Calculations on monoclinic Li₃BC₂ (C2/m) with r²SCAN yield a magnetization M of 0.0 μ_B/atom.
Calculations on orthorhombic Zn₄CdRb₂As₄ (Cmcm) with r²SCAN yield a magnetization M of 0.0 μ_B/atom.
Calculations on cubic InCoNbLi (F-43m) with r²SCAN yield a volume of 14 A^3/atom.
With r²SCAN, we obtain for scheelite-type PbWO4 (I41/a) a formation energy from the elements of -2.1 eV/atom. When it is measured, the formation enthalpy is -1121 kJ/mol (298 K, Kubaschewski's thermochemical tables).
With r2SCAN's bands fitted to HSE06's (with spin-orbit coupling), we obtain for trigonal Cd₂SrSb₂ (P-3m1) (temperature: 600, bands: hse06, carriers: holes, doping: 19) an E_g of the adopted band structure in HSE06 with spin-orbit interaction of 0.40 eV.
With r2SCAN+rVV10, we obtain for orthorhombic ZnHg₂S₃ (Imm2) a volume of 23 A^3/atom.
Calculations on the (011) surface of AuGa (Pnma) with PBEsol yield a surface formation energy of 0.9 J/m^2.
With r²SCAN, we obtain for the (210) surface plane of CsCl-type AgLi a workfunction of 3.4 eV.
Calculations on the (11-24) surface plane of hexagonal Ta₃Hf₂LiP₆ (P6₃/mcm) with r²SCAN yield a surface formation energy of 1.4 J/m^2.
With strained cells' stresses (r2SCAN), we obtain for tetragonal Bi₂Sr₄Te (I-42d) (temperature: 600, bands: hse06, carriers: electrons, doping: 19) an AMSET input longitudinal modulus of 58 GPa.
With r²SCAN, we obtain for the (10-11) surface plane of trigonal TbPbF₅ (P3m1) (remark: perhaps lowered by a distortion) a surface formation energy of 0.3 J/m^2.
With HSE06, we obtain for rhombohedral ScSbSe₃ (R3m) a computed band gap E_g of 1.2 eV.
Calculations on orthorhombic TcSnZnN₃ (C222) with r²SCAN yield a computed band gap E_g of 0.0 eV.
With r²SCAN, we obtain for trigonal AlGa₂N₃ (P3m1) a compression modulus of 202 GPa.
With DD-r2SCANH with spin-orbit coupling, we obtain for triclinic TiGaLiGeO₆ (P1) a computed band gap E_g of 5.8 eV.
With r²SCAN, we obtain for monoclinic Cu₅S₂Cl₃ (C2) a volume of 19 A^3/atom.
Calculations on rhombohedral La₃CaC₆ (R3c) with r²SCAN yield a volume of 17 A^3/atom.
Calculations on hexagonal Ta₂LiAsTe₂ (P6₃/mmc) with r²SCAN yield a compression modulus of 74 GPa.
Calculations on rhombohedral GaZnPS (R3m) with r²SCAN yield a volume of 20 A^3/atom.
Calculations on rhombohedral MgPbSe₂ (R-3m) with r2SCAN+rVV10 yield a formation energy from the elements of -1.0 eV/atom.
Calculations on trigonal HgB₂Se₂ (P-3m1) with r2SCAN+rVV10 yield a modulus of rigidity (G) of 26 GPa and an E-modulus of 66 GPa.
With r²SCAN, we obtain for trigonal Ti₂HfN₃ (P-3m1) a density of 8.55 g/cm³, a ΔE vs. competing phases of 37 meV per atom, a cohesion energy of 6.91 eV/atom and a N(E_F) of 0.35 per eV per atom.
With r2SCAN, from the Fermi surface, we obtain for rhombohedral Ge₃Te₄ (R-3m) a r2SCAN mean plasma frequency ω_p of 4.27 eV.
With HSE06, we obtain for rhombohedral CuLuO₂ (R-3m) a computed direct band gap of 4.08 eV.
Calculations on hexagonal cobalt monogermanide (P6/mmm) with PBEsol yield a volume of 13 A^3/atom.
With r2SCAN+rVV10, we obtain for monoclinic Al₂GaSb₃ (Cc) a r2SCAN Boltzmann-transport lattice thermal conductivity κ_l along the best-conducting direction at 300 K of 42.83 W/m-K.
Calculations on monoclinic Nb₈NiPTe₈ (C2/m) with r2SCAN+rVV10 yield a density of 7.21 g/cm³, a ΔE vs. competing phases of 339 meV per atom, a cohesion energy of 4.89 eV/atom and a N(E_F) of 0.53 per eV per atom.
Calculations on monoclinic RuFe₃S₈ (P2/m) (temperature: 300) with r2SCAN+rVV10 yield a c-axis lattice thermal conductivity at 300 K from the Boltzmann transport equation with r2SCAN of 36.90 W/m-K.
Calculations on monoclinic phosphorus(III) fluoride (Cm) (spin-unpolarized) with r2SCAN+rVV10 yield a volume of 16 A^3/atom.
With DD-RSH-CAM with spin-orbit coupling, we obtain for tetragonal zinc carbodiimide (I-42d) a computed minimum direct energy gap less the fundamental gap with the dielectric-dependent range-separated hybrid DD-RSH-CAM of 0.42 eV.
Calculations on rhombohedral BiNaSe₂ (R-3m) with r²SCAN yield an electronic dielectric constant of 9.19, a min ω_opt(Γ) of 65 cm-1, a highest zone-centre phonon wavenumber with the longitudinal-optical (LO) correction of 200 cm-1 and an average frequency of the IR-active modes of 69 cm-1.
Calculations on cubic WTa (Fd-3m) with r²SCAN yield a formation energy from the elements of -0.1 eV/atom.